Simulation summary

When Cr4Al13Ge4 (F-43m) is calculated with PBE, the lattice constant a is 11.05 Å.
We ran PBE on CuGaAsCl (#9) (uniaxially strained by -0.75% along [010]) and found that its lattice constant a is 8.524 Å, its lattice constant b is 7.840 Å, its lattice constant c is 7.067 Å, its density is 4.172 g/cm³, its mean distance to the nearest neighbour is 2.341 Å and its shortest distance from Cl to its first shell of neighbours is 2.304 Å.
We ran PBE on ZrTaCSi (#160) (at p = 6 GPa) and found that its lattice constant a is 3.190 Å, its lattice constant c is 19.93 Å, its density is 8.858 g/cm³, its mean distance to the nearest neighbour is 2.336 Å, its shortest distance from C to its first shell of neighbours is 2.180 Å and its longest distance from C to its first shell of neighbours is 2.274 Å.
We ran r²SCAN on ordered Si0.5Ge0.25Sn0.25 (#115) and found that its lattice constant a is 4.081 Å, its lattice constant c is 5.800 Å, its density is 4.254 g/cm³, its mean distance to the nearest neighbour is 2.474 Å, its shortest distance from Sn to its first shell of neighbours is 2.567 Å and its longest distance from Sn to its first shell of neighbours is 2.567 Å.
We ran PBEsol on ordered Ge1.5Si1.5N4 (#6) (uniaxially strained by -0.75% along [010]) and found that its lattice constant a is 7.827 Å, its lattice constant b is 2.970 Å, its lattice constant c is 7.855 Å, its density is 4.337 g/cm³, its mean distance to the nearest neighbour is 1.760 Å and its shortest distance from Si to its first shell of neighbours is 1.724 Å.
When Mn3Co6Ga2Si (I4/mmm) (-1% biaxial strain in the (001) plane) is calculated with PBEsol, the lattice constant a is 3.917 Å, the lattice constant c is 17.11 Å, the density is 8.677 g/cm³, the mean distance to the nearest neighbour is 2.405 Å, the shortest distance from Ga to its first shell of neighbours is 2.434 Å and the longest distance from Ga to its first shell of neighbours is 2.452 Å.
When ZrSSe (P3m1) (+1.2% uniaxial strain along [11-20]) is calculated with PBE+D3(BJ), the lattice constant a is 3.691 Å, the lattice constant c is 5.874 Å, the density is 4.812 g/cm³, the mean distance to the nearest neighbour is 2.596 Å, the shortest distance from Zr to its first shell of neighbours is 2.550 Å and the longest distance from Zr to its first shell of neighbours is 2.700 Å.
When GeSi14C (#156) (uniaxially strained by -0.8% along [11-20]) is calculated with PBEsol, the lattice constant a is 3.750 Å, the lattice constant c is 24.93 Å, the density is 2.628 g/cm³, the mean distance to the nearest neighbour is 2.263 Å, the shortest distance from Si to its first shell of neighbours is 1.927 Å and the longest distance from Si to its first shell of neighbours is 2.393 Å.
In the lab, unstrained SiO2 (phase not stated) shows a density of 2.65 g/cm³ (crystalline). When SiO2 (Ima2) (-1.2% biaxial strain in the (001) plane) is calculated with PBEsol, the lattice constant a is 9.710 Å, the lattice constant b is 8.535 Å, the lattice constant c is 5.137 Å, the density is 1.875 g/cm³, the mean distance to the nearest neighbour is 1.613 Å and the shortest distance from O to its first shell of neighbours is 1.606 Å.
When Mn4Ru2Co9Si5 (#166) is calculated with PBE, the lattice constant a is 4.017 Å and the lattice constant c is 49.27 Å.
When Ru2PtAgAl (#107) is calculated with PBEsol, the lattice constant a is 2.863 Å, the lattice constant c is 17.48 Å, the density is 12.34 g/cm³, the mean distance to the nearest neighbour is 2.612 Å, the shortest distance from Pt to its first shell of neighbours is 2.697 Å and the longest distance from Pt to its first shell of neighbours is 2.863 Å.
When Mn21Ge2C6 (Fm-3m) is calculated with PBE, the lattice constant a is 10.46 Å.
Measurements on NiTiO3 (R-3) find a = 5.039, c = 13.811 Å (ilmenite type) and a density of 5 g/cm³ (hexagonal, 298 K). We ran PBE on ilmenite nickel titanium oxide and found that its lattice constant a is 5.066 Å, its lattice constant c is 13.82 Å, its density is 5.013 g/cm³, its mean distance to the nearest neighbour is 1.918 Å, its shortest distance from O to its first shell of neighbours is 1.884 Å and its longest distance from O to its first shell of neighbours is 2.122 Å.
When AuFeTe2 (#8) is calculated with PBEsol, the lattice constant a is 7.280 Å, the lattice constant b is 4.304 Å, the lattice constant c is 7.236 Å, the density is 7.837 g/cm³, the mean distance to the nearest neighbour is 2.536 Å and the β of the conventional cell is 108.3 °.
We ran r²SCAN on HfZrTi2O8 (#89) (uniaxially strained by -1.5% along [110]) and found that its lattice constant a is 5.054 Å, its lattice constant c is 4.885 Å, its density is 6.568 g/cm³, its mean distance to the nearest neighbour is 1.919 Å, its shortest distance from O to its first shell of neighbours is 1.868 Å and its longest distance from O to its first shell of neighbours is 1.869 Å.
In the lab, ScHO2 (orthorhombic, Cmcm) shows a density of 3020 kg/m³. When ScHO2 (#36) is calculated with r²SCAN+D3(BJ), the lattice constant a is 3.249 Å, the lattice constant b is 12.78 Å, the lattice constant c is 4.033 Å, the density is 3.093 g/cm³, the mean distance to the nearest neighbour is 1.536 Å and the shortest distance from Sc to its first shell of neighbours is 2.075 Å.
When PtCr2O4 (#74) is calculated with PBE+U, the lattice constant a is 6.246 Å, the lattice constant b is 6.858 Å and the lattice constant c is 7.602 Å.
When LiWRu2 (#225) is calculated with PBE, the lattice constant a is 6.039 Å, the density is 11.85 g/cm³ and the mean distance to the nearest neighbour is 2.615 Å.
We ran PBEsol on SnGe2O6 (#21) and found that its lattice constant a is 5.494 Å, its lattice constant b is 9.797 Å, its lattice constant c is 6.124 Å, its density is 3.627 g/cm³ and its mean distance to the nearest neighbour is 1.760 Å.
We ran PBEsol on TiTaNbRu3 (#25) (-0.75% biaxial strain parallel to (001)) and found that its lattice constant a is 3.026 Å, its lattice constant b is 6.049 Å, its lattice constant c is 9.810 Å, its density is 11.56 g/cm³, its mean distance to the nearest neighbour is 2.649 Å and its shortest distance from Ta to its first shell of neighbours is 2.634 Å.
We ran PBE+D3(BJ) on Mo2Re2S5Se3 (Pm) and found that its lattice constant a is 5.523 Å, its lattice constant b is 3.152 Å, its lattice constant c is 12.33 Å, its density is 7.440 g/cm³, its mean distance to the nearest neighbour is 2.423 Å and its β of the conventional cell is 90.35 °.
When NbBGe2 (#160) (at p = 15 GPa) is calculated with PBEsol, the lattice constant a is 3.088 Å, the lattice constant c is 19.84 Å, the density is 7.568 g/cm³, the mean distance to the nearest neighbour is 2.308 Å, the shortest distance from B to its first shell of neighbours is 2.156 Å and the longest distance from B to its first shell of neighbours is 2.234 Å.
Measurements on Ge (P63/mmc) find a = 3.986, c = 6.577 Å (nanostructure, synchrotron X-ray diffraction). Measurements on unstrained Ge (diamond, Fd-3m) find a density of 5.32 g/cm³ (298 K). We ran PBE on hexagonal-diamond Ge (P63/mmc) (-3% biaxial strain in the (0001) plane) and found that its lattice constant a is 3.942 Å, its lattice constant c is 6.762 Å, its density is 5.300 g/cm³, its mean distance to the nearest neighbour is 2.442 Å, its shortest distance from Ge to its first shell of neighbours is 2.442 Å and its longest distance from Ge to its first shell of neighbours is 2.496 Å.
When Ge2SbAlSe5 (#156) (at p = 1 GPa) is calculated with rev-vdW-DF2, the lattice constant a is 3.890 Å, the lattice constant c is 15.71 Å, the density is 5.556 g/cm³, the mean distance to the nearest neighbour is 2.699 Å and the mean distance from the Se site to its first shell of neighbours is 2.781 Å.